DFT results

Within vdW-DF-cx, hexagonal Na3Sb [P63/mmc] (remark: without LO-TO splitting) is found to have a highest Γ-point phonon frequency of 206 cm⁻¹.

Within MACE-MPA-0 (machine-learned potential), NbN [Fm-3m] (cell parameters taken from HfN) (remark: without LO-TO splitting) is found to have a highest Γ-point phonon frequency of 280 cm⁻¹.

CdPbI4 [P3m1] (biaxial ε∥ = +3.6%, (0001) plane) was studied in PBE+D3(BJ) (remark: without LO-TO splitting), where its highest Γ-point phonon frequency equals 126 cm⁻¹.

AlCu<sub>2</sub>Ag [Fm-3m] was studied in EAM (force field) (remark: without LO-TO splitting), where its highest Γ-point phonon frequency equals 226 cm⁻¹.

NiAs-type TiAs was studied in PET-OMAD-S (machine-learned potential) (remark: without LO-TO splitting), where its highest Γ-point phonon frequency equals 280 cm⁻¹.

MgKP [P4/nmm] was studied in r²SCAN (remark: without LO-TO splitting), where its highest Γ-point phonon frequency equals 349 cm⁻¹.

Within PBEsol, GaY<sub>2</sub>N<sub>3</sub> [I4/mmm] (remark: without LO-TO splitting) is found to have a highest Γ-point phonon frequency of 709 cm⁻¹.

SnAg<sub>2</sub>Br<sub>4</sub>Cl<sub>2</sub> [I4/mmm] was studied in PBEsol (remark: without LO-TO splitting), where its highest Γ-point phonon frequency equals 337 cm⁻¹.

AlGa<sub>2</sub>As<sub>3</sub> [Imm2] (under biaxial strain of +1.6% in the (001) plane, other dimensions fixed) was studied in PBEsol (remark: without LO-TO splitting), where its highest Γ-point phonon frequency equals 341 cm⁻¹.

zinc-blende CuCl [F-43m] was studied in PET-OMat-S (machine-learned potential) (remark: without LO-TO splitting), where its highest Γ-point phonon frequency equals 135 cm⁻¹. Measurements on it find a highest zone-centre phonon of 166 cm⁻¹ (4.2 K, inelastic neutron scattering).

ordered InTe<sub>0.5</sub>S<sub>0.5</sub> [R-3m] was studied in PET-MAD-S 1.6 (machine-learned potential) (remark: without LO-TO splitting), where its highest Γ-point phonon frequency equals 134 cm⁻¹.

C [Fd-3m] was studied in PBE (remark: without LO-TO splitting), where its highest Γ-point phonon frequency equals 1292 cm⁻¹. Measurements on it find a highest zone-centre phonon of 1331 cm⁻¹ (diamond, Raman).

In2WO6 [P42/mnm] (+2% biaxial strain in the (001) plane) was studied in PBE (remark: without LO-TO splitting), where its highest Γ-point phonon frequency equals 775 cm⁻¹.

Within SevenNet-l3i5 (machine-learned potential), Ni<sub>3</sub>MnN [P4/mmm] (remark: without LO-TO splitting) is found to have a highest Γ-point phonon frequency of 544 cm⁻¹.

Within GFN1-xTB (tight binding), TiO<sub>2</sub> [Pnma] (+2.25% shear deformation between [100] and [001]) (remark: doubtful: it relaxed to a cell whose proportions differ from the given one's by over 8%; without LO-TO splitting) is found to have a highest Γ-point phonon frequency of 818 cm⁻¹. Experiment gives unstrained TiO2 (P42/mnm) a highest zone-centre phonon of 828 cm⁻¹ (300 K, polarised Raman).

K2WAgI6 [Fm-3m] was studied in PET-MAD-S 1.6 (machine-learned potential) (remark: without LO-TO splitting), where its highest Γ-point phonon frequency equals 160 cm⁻¹.

Within LDA, InBAs<sub>2</sub> [P-4m2] (biaxially strained by +1.5% in the (001) plane) (remark: without LO-TO splitting) is found to have a highest Γ-point phonon frequency of 574 cm⁻¹.

TaNb3 [Pm-3n] was studied in PBEsol (remark: without LO-TO splitting), where its highest Γ-point phonon frequency equals 240 cm⁻¹.

Within PBEsol, perovskite KMgF3 [Pm-3m] (+1% biaxial strain in the (001) plane) (remark: without LO-TO splitting) is found to have a highest Γ-point phonon frequency of 484 cm⁻¹. Experimentally, unstrained KMgF3 (Pm-3m) has a highest zone-centre phonon of 456.7 cm⁻¹ (single crystal, infrared reflectivity at room temperature).

Within CHGNet 0.3.0 (machine-learned potential), TaPbO<sub>3</sub> [Pm-3m] (at a pressure of 20 GPa) (remark: without LO-TO splitting) is found to have a highest Γ-point phonon frequency of 518 cm⁻¹.

Within SevenNet-0 (machine-learned potential), SnCu<sub>2</sub>Ag [F-43m] (remark: without LO-TO splitting) is found to have a highest Γ-point phonon frequency of 153 cm⁻¹.

CsCl-type CsF [Pm-3m] was studied in MACE-MPA-0 (machine-learned potential) (remark: without LO-TO splitting), where its highest Γ-point phonon frequency equals 64 cm⁻¹. When CsF (Fm-3m) is measured, the highest zone-centre phonon is 127 cm⁻¹ (film, far-infrared transmission).

Cd2SSe [P4/mmm] was studied in PBEsol+D3 (remark: without LO-TO splitting), where its highest Γ-point phonon frequency equals 221 cm⁻¹.

Within PBE, NaLi<sub>2</sub>As [Fm-3m] (remark: without LO-TO splitting) is found to have a highest Γ-point phonon frequency of 319 cm⁻¹.

Within PET-OMat-S (machine-learned potential), Ni<sub>3</sub>Sb [R-3m] (remark: without LO-TO splitting) is found to have a highest Γ-point phonon frequency of 222 cm⁻¹.

Within WC, CaSrPBr [P4/mmm] (remark: without LO-TO splitting) is found to have a highest Γ-point phonon frequency of 213 cm⁻¹.

TaCaO<sub>3</sub> [Pm-3m] was studied in PBEsol (remark: without LO-TO splitting), where its highest Γ-point phonon frequency equals 683 cm⁻¹.

TlCr<sub>2</sub> [I4/mmm] (+1.5% [001] uniaxial strain, lateral dimensions fixed) was studied in SevenNet-0 (machine-learned potential) (remark: without LO-TO splitting), where its highest Γ-point phonon frequency equals 192 cm⁻¹.

WZ GaAs (biaxially strained by -1.2% in the (0001) plane) was studied in Tersoff (force field) (remark: without LO-TO splitting), where its highest Γ-point phonon frequency equals 356 cm⁻¹. Experiment gives GaAs (P63mc) a highest zone-centre phonon of 267 cm⁻¹ (nanostructure, Raman scattering at room temperature).

Within MACE-MPA-0+D3(BJ) (machine-learned potential), CuGaBr4 [C2/m] (remark: without LO-TO splitting) is found to have a highest Γ-point phonon frequency of 217 cm⁻¹.

CsCl-type ScMg (cell parameters taken from MgLu) was studied in LDA (remark: without LO-TO splitting), where its highest Γ-point phonon frequency equals 240 cm⁻¹.

Within PET-OMat-S (machine-learned potential), MoCdSr<sub>2</sub>S<sub>6</sub> [I4/m] (remark: without LO-TO splitting) is found to have a highest Γ-point phonon frequency of 368 cm⁻¹.